DFT results

TbS2 (P21/c) was studied in DFT (r2SCAN), where its volume per atom equals 20 A^3/atom. Au2 Pb1 S2 (P4<sub>1</sub>2<sub>1</sub>2) was studied in DFT (r2SCAN), where its formation energy from the elements equals -0.3 eV/atom. Ni11 O25 Sr4 (P-1) was studied in r²SCAN+rVV10, where its formation energy from the elements equals -1.4 eV/atom. Within DFT (r2SCAN), HfOsSi (P-62m) is found to have a formation energy from the elements of -0.9 eV/atom. Within DFT (PBE), Au2 O4 Pb1 (I4<sub>1</sub>/a) is found to have a D<sub>calc</sub> of 10.61 g cm⁻³, a decomposition energy (negative if stable) of -114 meV atom⁻¹ and a cohesive energy per atom of 3.58 eV/atom. Co2 Cs5 O8 (Immm) was studied in r²SCAN+U, where its formation energy from the elements equals -1.2 eV/atom. Within r²SCAN+D4, Hg5 I2 O4 (P-1) is found to have a volume per atom of 25 A^3/atom. LiInP2Se6 (P-31c) was studied in an optimally tuned hybrid with spin-orbit coupling, where its theoretical electronic band gap equals 2.5 eV. La1 Mg1 Pd1 (P-62m) was studied in DFT (PBE), where its bulk modulus B equals 60 GPa. Within DFT (r2SCAN), ZnNi3Fe2O8 (Cm) is found to have an energy by which FM order is favored over the best competing order of -118 meV per magnetic atom. Within DFT (r2SCAN), ordered Cs<sub>0.5</sub>Rb<sub>0.5</sub>F (R-3m) is found to have a D<sub>calc</sub> of 4.31 g cm⁻³, a decomposition energy (negative if stable) of 6 meV atom⁻¹ and a cohesive energy per atom of 3.65 eV/atom. Ag3 Au1 P6 (P-1) was studied in DFT (r2SCAN), where its high-frequency dielectric constant ε<sub>∞</sub> (r2SCAN) equals 13.34. K3FeTe2O9 (P63/mmc) was studied in hybrid DFT (HSE06), where its formation energy from the elements equals -1.4 eV/atom. L12 YIn<sub>3</sub> was studied in DFT (r2SCAN), where its volume per atom equals 25 A^3/atom. Measurements on it find a volume of 24.33 Å³/atom (diffraction). Be1 Ca1 Eu1 O3 (C2/m) was studied in DFT (r2SCAN) (remark: the magnetic order is undecided), where its maximum atomic magnetic moment μ<sub>max</sub> equals 6.78 μB, its magnetization equals 1.04 T and its energy by which FM order is favored over the best competing order equals 1 meV per magnetic atom. Within r²SCAN0, BaBeF4 (I41/a) is found to have a theoretical direct gap E<sub>g</sub>^dir of 11.24 eV, a D<sub>calc</sub> of 4.45 g cm⁻³ and a decomposition energy (negative if stable) of 37 meV atom⁻¹.